DFT results

SnSiO$_4$ (P6$_3$mc) by rigid-ion Morse (force field) (remark: doubtful: the cell and its end members may not have kept one structure) -> energy of mixing ΔE$_{mix}$ (reference states: SiO$_2$ and SnO$_2$, both in space group P63/mmc) 13.32 meV per atom
ScGeTe3 (P21/m), sheet, 2 layers by DFT (LDA) -> work function φ 5.55 eV
CsK2Br3 (I4/mmm) by DFT-PBEsol -> stiffness matrix element C44 3.95 GPa, VRH Poisson's ratio 0.291, polycrystalline longitudinal elastic wave velocity v$_l$ 2.691 km s⁻¹, transverse wave speed c$_T$ in a polycrystalline solid 1.462 km s⁻¹, Debye temperature (elastic) 142.4 K
HfTa4C2N2 (C2/m) by PET-OMAD-S (machine-learned potential) -> enthalpy of formation -0.98 eV/atom
wurtzite GaAs (P63mc) by DFT (r2SCAN) -> volume per atom 22.8 Å³ per atom [observed: GaAs (F-43m): volume = 22.59 Å³/atom (diffraction)]
(110)-oriented Ca$_2$Pd$_2$Au$_3$ surface (C2/m), 12.0 Å slab by DFT-PBEsol -> DOS within ~0.2 eV of E$_F$ 0.336 states/eV per atom
Ti2Ta2Co (I4/mmm) by DFT-PBEsol -> DOS within ~0.4 eV of E$_F$ 1.144 states/eV per atom, spin polarization near the Fermi level -1.37 %, maximum local spin moment 0.404 Bohr magnetons
W2N3 (P63/mmc), sheet, 3 layers by vdW-DF3-opt2 -> DOS within ~0.2 eV of E$_F$ 0.404 states/eV per atom
MgLaSn (P4/nmm) by MACE-MPA-0 (machine-learned potential) -> frequency of the lowest Γ-point optical mode (negative values denote imaginary frequencies) 51.32 cm^-1
Fe5Ir (Cmmm), (100) surface, 4.0 Å film by PBEsol+DMFT -> largest long-lived d-shell local moment in the paramagnetic state 2.556 Bohr magnetons, maximum equal-time d-shell moment 2.785 Bohr magnetons
(11$\bar{2}$0)-oriented FeCo$_2$Ni surface (R3m), 7.4 Å slab by DFT-PBEsol -> DOS within ~0.2 eV of E$_F$ 1.091 states/eV per atom, spin polarization near the Fermi level -66.72 %, maximum local spin moment 2.919 Bohr magnetons
In$_2$GaAlSb$_4$ (Pm), neutral vacancy on the Sb sublattice (site 5 of 8), 32-atom simulation cell, with respect to the elemental phases by PET-OMAD-S+D3(BJ) (machine-learned potential) -> ΔE$_f$ 1.86 eV
Cs$_2$SnHg$_2$Te$_4$ (P$\bar{1}$) by M06-SX -> theoretical largest eigenvalue gap in the neighborhood of the Fermi level 0.991 eV, theoretical HOMO-LUMO energy gap ΔE$_{HL}$ 0.991 eV
TiRuNiAl (F-43m), neutral Al-on-Ru antisite, 32-atom cell by DFT-PBEsol -> DOS within ~0.4 eV of E$_F$ 0.670 states/eV per atom
RhPt$_4$, film with its surfaces parallel to the (110) planes, approximately 9 Å thick, {210} in cubic notation, with cobalt replacing the outermost platinum by HLE17 (remark: doubtful) -> work function φ 5.18 eV
(11$\bar{2}$0)-oriented TiNb$_3$C$_2$As$_2$ surface (P3m1), 6.5 Å slab by hybrid DFT (HSE06) -> theoretical band gap E$_g$ 0.00 eV
HfZrAg$_2$ (P4mm) by PET-OMAD-S (machine-learned potential) -> volume per atom 19.1 Å³ per atom
SrCaSn$_2$Te$_4$ (P2/m) by r²SCAN0 -> theoretical band gap E$_g$ 2.35 eV
Sc$_3$ZnN$_2$ (P6$_3$/mmc) by r²SCAN+SOC -> DOS within ~0.4 eV of E$_F$ 0.460 states/eV per atom
Ti6Ru5Ir (Immm), (001) surface, 19.4 Å film by hybrid DFT (HSE06) -> work function φ 4.55 eV
Ru$_2$CuAl$_3$, film with its surfaces parallel to the (010) planes, ~12 Å slab cut parallel to the {110} planes of the cubic parent structure by BLYP -> DOS within ~0.2 eV of E$_F$ 0.349 states/eV per atom
Hf$_2$ZrS$_4$Te$_2$ (P3m1) by HSE06+D3(BJ) -> DOS within ~0.4 eV of E$_F$ 0.148 states/eV per atom
(11$\bar{2}$0)-oriented Li$_4$BaAs$_2$ surface (R$\bar{3}$m), 11.1 Å slab by rev-vdW-DF2 (remark: doubtful: it includes the strain energy of another functional's geometry) -> γ$_{surf}$ 0.83 J/m²
Ag$_8$InGa$_2$ (Cm) by MACE-MPA-0 (machine-learned potential) -> enthalpy of formation -0.03 eV/atom
K$_2$NiF$_6$ (dipotassium hexafluoronickelate) (Fm$\bar{3}$m), (110)-oriented surface, 5.7 Å slab by DFT (r2SCAN) -> electron affinity (EA) 5.94 eV
Cs$_2$CdPb (Cmcm) by DFT-PBEsol -> VRH shear modulus G 4.74 GPa, E$_{VRH}$ 12.43 GPa, VRH Poisson's ratio 0.311
SnZnSe$_2$ (Pmmn) by DFT (LDA) -> theoretical HOMO-LUMO energy gap ΔE$_{HL}$ 0.000 eV
Mg9Si5 (P63/m), Ru substituting for Si (site 1 of 3), 1 in 10 by TM -> DOS within ~0.4 eV of E$_F$ 0.314 states/eV per atom
HfAu4Hg (C2/m) by DFT (r2SCAN) (remark: doubtful: it relaxed to a cell whose proportions differ from the given one's by over 8%) -> enthalpy of formation -0.29 eV/atom
(001)-oriented Pd$_3$CuZn surface (Cmcm), 6.1 Å slab by HISS -> theoretical band gap E$_g$ 0.00 eV
Zr2AlSi2, (100) film, about 8 Å thick (on the ordered crystal's own axes), with Sn for the outermost Al by DFT-PBEsol -> work function φ 4.26 eV
(100)-oriented SrLaAgSe$_3$ surface (P2$_1$/m), 15.3 Å slab by HISS+SOC (remark: doubtful: it includes the strain energy of another functional's geometry) -> γ$_{surf}$ 0.72 J/m²